Computed values

ordered AlAs0.25Sb0.75 (space group P-4m2) was studied in PET-MAD-S 1.6 (machine-learned potential) (remark: without LO-TO splitting), where its ω_max(Γ) equals 349 cm^-1. Within r2SCAN+rVV10, NiFe (space group P4/mmm) is found to have a density of states within about 0.2 eV of the Fermi energy of 0.912 states/eV per atom, a degree of spin polarisation around EF of -70.66 % and a largest single-site spin moment (m_max) of 2.772 μ_B. In experiments on NiFe (alloy, Fm-3m), the ordered moment is 2.6 μB (for Fe, neutron diffuse scattering). Within AM05, silver telluride (AgTe3) (space group R3m) is found to have an average volume per atom of 27 A^3/atom. When it is measured, the volume is 28.44 Å³/atom (diffraction). Within PET-OMat-S (machine-learned potential), Pb2SSe (space group P3m1) is found to have an average volume per atom of 35 A^3/atom. Within r2SCAN, zirconium carbide (Zr3C) (space group R-3c) is found to have a D(EF) of 0.799 states/eV per atom. Within PBE, SnP (tin monophosphide) (space group P63/mmc) (initially wurtzite) (remark: doubtful) is found to have a density of states within about 0.2 eV of the Fermi energy of 0.193 states/eV per atom and a relative energy E_rel (reference: I4mm structure) of 52.57 meV per atom. Within r2SCAN, NaLaZr2O6 (space group Pmma) (Pmma order with 33% unlike pairs) is found to have an average volume per atom of 13 A^3/atom. Within LDA, nickel indium antimonide (Ni2InSb) (space group P21) is found to have a density of states within about 0.2 eV of the Fermi energy of 0.447 states/eV per atom.